DFT results

| compound | space group | functional | remark | DOS within ~0.2 eV of E<sub>F</sub> [states/eV per atom] | maximum local spin moment [Bohr magnetons] | expt. |
|---|---|---|---|---|---|---|
| cubic monostrontium ruthenate | Pm-3m, no. 221 | PBEsol | doubtful | 0.605 | 0.716 | SrRuO3 (Pnma): ordered moment = 1.4 μB (for Ru, neutron powder diffraction) |